{"compound": "C15 HfNi2", "space_group": "Fd-3m", "system": "Zr substituting for Hf, 1 in 8", "method": "optB86b-vdW", "electronic DOS in a window of about ±0.4 eV centered on the Fermi energy [states/eV per atom]": 0.792}
{"compound": "CdO", "space_group": "Fm-3m", "system": "(001) surface, 9.4 Å film", "method": "GGA-PBEsol", "surface energy per unit area [J/m^2]": 0.68, "expt.": "CdO (Fm-3m): mean surface energy = 0.5 J/m² (rough surface enthalpy from heat of dissolution of powder, heat of solution calorimetry)"}
{"compound": "MnP-type palladium monogermanide", "system": "(0 0 1) facet, film 9.3 angstroms in thickness", "method": "r²SCAN", "workfunction [eV]": 4.63}
{"compound": "MnP-type nickel germanide", "method": "GGA-PBE", "remark": "doubtful: it includes the strain energy of another functional's geometry", "heat of formation [eV atom⁻¹]": -0.30}
{"compound": "SnGeSi₂O₈", "space_group": "No. 1", "method": "LAK", "remark": "doubtful: it includes the strain energy of another functional's geometry", "alloy formation enthalpy from the P21 parent compounds GeSiO₄ and SnSiO₄ [meV atom⁻¹]": 8.372}
{"compound": "AgAuSSe", "space_group": "R3m", "system": "(11-20) surface, 4.0 Å film", "method": "GGA-PBEsol", "workfunction [eV]": 5.75}
{"compound": "CaCdCl₄", "space_group": "No. 12", "method": "PBEsol+D3(BJ)", "remark": "doubtful: it includes the strain energy of another functional's geometry", "heat of formation [eV atom⁻¹]": -1.86}
{"compound": "Ga₂PAs", "space_group": "No. 156", "system": "(11-20) facet, film 4.0 angstroms in thickness", "method": "GGA-PBE", "⟨d_NN⟩ [Å]": 2.343, "distance between the top and bottom atomic planes of the slab [Å]": 2.584, "shortest nearest-neighbor distance [Å]": 2.311}
{"compound": "KInTe₂", "space_group": "No. 140", "system": "(1 0 1) facet, film 5.7 angstroms in thickness", "method": "HSE06@PBE", "calculated lowest direct bandgap [eV]": 2.640}
{"compound": "Mo₂P₂O", "space_group": "No. 166", "system": "(0001) facet, film 18.6 angstroms in thickness", "method": "LDA", "electronic DOS in a window of about ±0.2 eV centered on the Fermi energy [states/eV per atom]": 0.764}
{"compound": "molybdic oxide", "space_group": "No. 129", "method": "GGA-PBEsol", "highest zone-center phonon frequency of the computed cell [cm^-1]": 986.9}
{"compound": "MgZnO₂", "system": "film, in (11-20) orientation,, roughly 8 Å in thickness, a {110} face of the cubic parent, outermost zinc substituted with mercury", "method": "GGA-PBEsol", "ionization potential (IP) [eV]": 4.98}
{"compound": "InGaAlN₃", "space_group": "No. 44", "system": "neutral In vacancy (V_In), 30 atoms/cell", "method": "r²SCAN", "net μ_spin per cell [μ_B]": 3, "largest atomic spin magnetic moment [μ_B]": 0.511}
{"compound": "wurtzite cadmium(II) sulfide", "space_group": "No. 186", "system": "(10-10) facet, film 7.2 angstroms in thickness", "method": "GGA-PBE", "ionization potential (IP) [eV]": 5.89, "expt.": "CdS (P63mc): ionisation energy = 7.21 eV"}
{"compound": "Si₇C", "space_group": "No. 215", "system": "N dopant on a C site (N_C), 1/4 substitution", "method": "PET-MAD-S 1.6 (machine-learned potential)", "substitutional energy [eV]": -0.22}
{"compound": "Al₆AsP₂Sb₃", "space_group": "No. 8", "system": "Si dopant on an As site (Si_As), 1/4 substitution", "method": "revPBE+D3(BJ)", "remark": "doubtful: it includes the strain energy of another functional's geometry", "substitutional energy [eV]": 1.28}
{"compound": "GaSiGe₂", "space_group": "No. 1", "system": "neutral Ga vacancy (V_Ga) (next to 3 Ga, 4 Ge and 3 Si), 32-atom supercell, referenced to the pure elements", "method": "PBE+D3(BJ)", "remark": "doubtful: it includes the strain energy of another functional's geometry", "energy of formation [eV]": 0.81}
{"compound": "Mg₅ZnO₆", "space_group": "No. 65", "system": "(0 1 0) facet, film 12.7 angstroms in thickness", "method": "LDA", "CBM depth below vacuum [eV]": 1.91}
{"compound": "CuGaTe2", "space_group": "R3m", "system": "Pd substituting for Cu, 1 in 7", "method": "GGA-PBE", "electronic DOS in a window of about ±0.4 eV centered on the Fermi energy [states/eV per atom]": 0.243}
{"compound": "Al₂GaP₂As", "space_group": "No. 156", "system": "(11-20) facet, film 7.9 angstroms in thickness", "method": "PBE+D3(BJ)", "CBM depth below vacuum [eV]": 4.29}
{"compound": "MoRu", "space_group": "No. 187", "system": "(11-20) facet, film 6.9 angstroms in thickness", "method": "GGA-PBEsol", "electronic DOS in a window of about ±0.2 eV centered on the Fermi energy [states/eV per atom]": 1.154}
{"compound": "Hf₂TiSiO₈", "space_group": "No. 119", "method": "GW (G₀W₀@PBE)", "calculated bandgap [eV]": 6.12}
{"compound": "TlBS3", "space_group": "P21/c", "system": "Si substituting for Tl, 25% Si", "method": "r²SCAN", "net μ_spin per cell [μ_B]": 1.001, "largest atomic spin magnetic moment [μ_B]": 0.235}
{"compound": "NbGa₃", "space_group": "No. 139", "method": "GGA-PBEsol", "volume per atom [Å^3/atom]": 15.5, "expt.": "volume = 15.69 Å³/atom (diffraction)"}
{"compound": "zinc blende SiGe", "system": "neutral Si-on-Ge antisite (Si_Ge), 54-atom supercell, Ge-rich conditions", "method": "r2SCAN+rVV10", "remark": "doubtful: it includes the strain energy of another functional's geometry", "energy of formation [eV]": -0.11}
{"compound": "TaNbC", "space_group": "No. 156", "system": "neutral C vacancy (V_C), 27 atoms/cell", "method": "GGA-PBEsol", "electronic DOS in a window of about ±0.4 eV centered on the Fermi energy [states/eV per atom]": 0.498}
{"compound": "Li₃Ga₂AlO₆", "space_group": "No. 12", "system": "(0 1 0) facet, film 13.0 angstroms in thickness", "method": "HSE06@PBE", "calculated bandgap [eV]": 4.43}
{"compound": "indium monoselenide", "space_group": "No. 160", "system": "two-dimensional crystal, thickness 1 layer", "method": "r²SCAN", "remark": "doubtful: it includes the strain energy of another functional's geometry", "heat of formation [eV atom⁻¹]": -0.67}
{"compound": "InAl2SbAs2", "space_group": "Imm2", "system": "(100) surface, 10.5 Å film", "method": "HSE", "calculated lowest direct bandgap [eV]": 1.547}
{"compound": "beta-antimony(III,V) oxide", "space_group": "No. 15", "system": "(0 0 1) facet, film 9.1 angstroms in thickness", "method": "WC", "workfunction [eV]": 5.20}
{"compound": "HfZrTa2Se8", "system": "sheet", "method": "GGA-PBE", "⟨d_NN⟩ [Å]": 2.632, "distance between the outermost atomic planes [Å]": 3.270, "cell parameter a [Å]": 7.249, "unit-cell edge length b [Å]": 12.61, "average distance between Hf and its 6 nearest neighbours [Å]": 2.674, "average distance between Zr and its 6 nearest neighbours [Å]": 2.689}
{"compound": "CdZn₅S₆", "space_group": "No. 156", "system": "Cu dopant on a Zn site (Cu_Zn) (site 3 of 5), 1/15 substitution", "method": "GGA-PBE", "remark": "doubtful: the moment doesn't fit the electron count, so bands are partly filled on this k-mesh", "net μ_spin per cell [μ_B]": 0.748, "largest atomic spin magnetic moment [μ_B]": 0.243}